DFT results

* Ga3B2As4Sb (Cm), on the lattice of In3B2As4Sb: evGW@r²SCAN calculated band gap 0.84 eV
* Ga4P3F3 (Cm): WC calculated band gap 1.88 eV
* GaTlLi2Se4 (Ama2): CAM-B3LYP calculated band gap 3.36 eV
* SnAg2GeSi2P6 (P1), P1 order with 71% unlike pairs: r²SCAN-L calculated band gap 0.00 eV
* AlIn3Se4 (Cm), P1 order with 0% unlike pairs: r²SCAN0 (remark: doubtful: a label or description may not fit the structure that was computed) calculated band gap 2.43 eV
* Au4Ti (I4/m), +1.5% uniaxial strain along [100], other dimensions held: HISS calculated band gap 0.00 eV
* AlZn2PN4 (I-4): PBEsol calculated band gap 2.97 eV
* Ga3InS4 (R3m), at 4 GPa: rev-vdW-DF2 calculated band gap 1.16 eV
* AgPt2Ir3 (Cm): GAM calculated band gap 0.00 eV
* Au2Pd6V (C2/m), +3% shear strain between [001] and [010]: HSE06 calculated band gap 0.00 eV
* NbYBa2O6 (Fm-3m): GW (G0W0 from PBE) calculated band gap 4.49 eV; vs experiment: band gap = 3.8 eV (powder, diffuse reflectance)
* AgCaAs (P6_3mc): LDA calculated band gap 0.16 eV
* CV2 (P-3m1), +2.4% uniaxial strain along [0001]: GW (G0W0 from PBEsol) calculated band gap 0.00 eV; vs experiment: unstrained VC0.5 (alloy, orthorhombic, Pbcn): band gap = 0 eV (a metal, no gap)
* Ag2LiMg3 (P4/mmm): LDA calculated band gap 0.00 eV
* wurtzite ZnSe (P63mc), -0.75% uniaxial strain along [1-100]: evGW0@r²SCAN calculated band gap 2.72 eV; vs experiment: ZnSe (P63mc): band gap = 2.87 eV (at 15 K, by transmission spectroscopy, on a single crystal)
* Sc6CSb (R-3), on the lattice of Ti6CSb: r²SCAN+SOC calculated band gap 0.00 eV
* Sn2GeSe6 (R-3): r²SCAN+rVV10 calculated band gap 0.60 eV
* SnAuCu (I4/mmm), +3% biaxial strain in the (001) plane, other dimensions held: PBEsol calculated band gap 0.00 eV
* Au3Co2Ti3 (P-62m), +1.12% shear strain between [11-20] and [0001]: r2SCAN calculated band gap 0.00 eV
* Ga2Ni2Sr (P4/nmm): HISS calculated band gap 0.00 eV
* AgCoLa2 (P2_1/m), +1.5% uniaxial strain along [010]: PBEsol+DMFT calculated band gap 0.00 eV
* BeZnTe2 (Pm), Pm order with 50% unlike pairs: r2SCAN calculated band gap 2.23 eV
* ZnPb2O2Cl2 (C2/m): DD-RSH-CAM calculated band gap 4.18 eV
* TaC (P-62m), on the lattice of TaN: SCAN calculated band gap 0.00 eV